DFT results

Task: estimate the PBE+D3 result for Pb2CGe (space group R3m).
Answer: volume 22 Å³/atom

Task: estimate the PBE+U result for CaCr7O12 (space group Im-3).
Answer: volume 10 Å³/atom

Experiment gives As2O3 (P21/c) a volume of 16.56 Å³/atom (diffraction).
Q: What does PET-MAD-S 1.6 (machine-learned potential) give for diarsenic trioxide (space group Fdd2) (remark: doubtful: it relaxed to a cell whose proportions differ from the given one's by over 8%)?
A: The volume is 19 Å³/atom.

In the lab, unstrained CsTe2O6 (R-3m) shows a volume of 15.51 Å³/atom (110 K, diffraction).
Task: estimate the PET-MAD-S 1.6 (machine-learned potential) result for CsTe2O6 (space group R-3m) (-1% equibiaxial strain in (11-20)).
Answer: volume 16 Å³/atom

Q: What does MACE-MPA-0 (machine-learned potential) give for Ni3Ag2CuSn2 (space group Pm) (+0.5% equibiaxial strain in (010))?
A: The volume is 15 Å³/atom.

Task: estimate the PBEsol result for Al5PAs4 (space group I-4) (-1.5% equibiaxial strain in (001)).
Answer: volume 22 Å³/atom

Q: What does r2SCAN+D3(BJ)-ATM give for Ga3PSb2 (space group I-4m2)?
A: The volume is 25 Å³/atom.

In the lab, SnSe2 (P-3m1) shows a volume of 25.74 Å³/atom (diffraction).
Task: estimate the rVV10 result for CdI2-type tin(IV) selenide.
Answer: volume 27 Å³/atom

Task: estimate the PBE result for CrMoN2 (space group Pmm2).
Answer: volume 9 Å³/atom

Q: What does PET-OMAD-S (machine-learned potential) give for Si5Ge4Sn (space group R3m)?
A: The volume is 22 Å³/atom.

Q: What does WC give for Li2AgHF2 (space group P-3m1) (-1.5% equibiaxial strain in (0001))?
A: The volume is 10 Å³/atom.

Q: What does PBEsol give for AgAl (space group R-3m)?
A: The volume is 16 Å³/atom.

Q: What does PBE+U give for TmLi2In (space group Fm-3m) (remark: doubtful: the cell isn't fully relaxed)?
A: The volume is 23 Å³/atom.

In the lab, unstrained BaTiO3 (Amm2) shows a volume of 12.87 Å³/atom (diffraction).
Q: What does rigid-ion Morse (force field) give for orthorhombic perovskite barium titanium oxide (-2.4% equibiaxial strain in (001)) (remark: doubtful)?
A: The volume is 12 Å³/atom.

Task: estimate the PBE result for GaAlNAs (space group R3m).
Answer: volume 17 Å³/atom

Task: estimate the PBEsol result for Sr5Cr5Si6 (space group Cm).
Answer: volume 24 Å³/atom

Task: estimate the GFN1-xTB (tight binding) result for In3BN4 (space group Pm).
Answer: volume 14 Å³/atom

Task: estimate the LDA result for InBNP (space group P3m1).
Answer: volume 14 Å³/atom

In experiments on NiSe (P63/mmc) at ambient pressure, the volume is 15.51 Å³/atom (diffraction).
Task: estimate the PBEsol result for hexagonal nickel(II) selenide (at 3 GPa).
Answer: volume 14 Å³/atom

Q: What does r2SCAN+D3(BJ) give for WHf2TiS5Se3 (space group Pm)?
A: The volume is 21 Å³/atom.

Q: What does optB88-vdW give for Ga4TeSeS2 (space group P3m1)?
A: The volume is 26 Å³/atom.

Q: What does PBE give for magnesium telluride (space group P6_3mc) (at 4.5 GPa)?
A: The volume is 31 Å³/atom.

Task: estimate the PBE result for MgZnIn4O8 (space group F-43m) (-3% equibiaxial strain in (001)).
Answer: volume 13 Å³/atom

Task: estimate the PBE result for In2GaAlSe6 (space group R3).
Answer: volume 24 Å³/atom

Q: What does LDA give for Ge4SnC3 (space group P3m1) (+0.5% equibiaxial strain in (0001))?
A: The volume is 15 Å³/atom.

Q: What does PBEsol give for Hf2Ti3NbN6 (space group C2/m) (-1% equibiaxial strain in (001))?
A: The volume is 10 Å³/atom.

Task: estimate the PBE result for SnGeSe2 (space group R-3m) (+3% equibiaxial strain in (11-20)).
Answer: volume 26 Å³/atom

Experimentally, unstrained CsLaNb2O7 (P4/mmm) has a volume of 15.49 Å³/atom (296 K, diffraction).
Task: estimate the MACE-MPA-0 (machine-learned potential) result for CsLaNb2O7 (space group P4/mmm) (+0.75% uniaxial strain along [001]).
Answer: volume 16 Å³/atom

Task: estimate the WC result for LiCaSb (space group P4/nmm) (+1% equibiaxial strain in (001)).
Answer: volume 25 Å³/atom

Task: estimate the GFN1-xTB (tight binding) result for GeSi5N8 (space group Pm) (-0.5% equibiaxial strain in (010)).
Answer: volume 11 Å³/atom

Task: estimate the PBEsol result for Fe2PtPd3Ni2 (space group Pmm2) (-0.8% equibiaxial strain in (001)).
Answer: volume 13 Å³/atom

In the lab, ZrPdSn (F-43m) shows a volume of 21.05 Å³/atom (diffraction).
Q: What does MACE-MPA-0 (machine-learned potential) give for half-Heusler ZrPdSn?
A: The volume is 22 Å³/atom.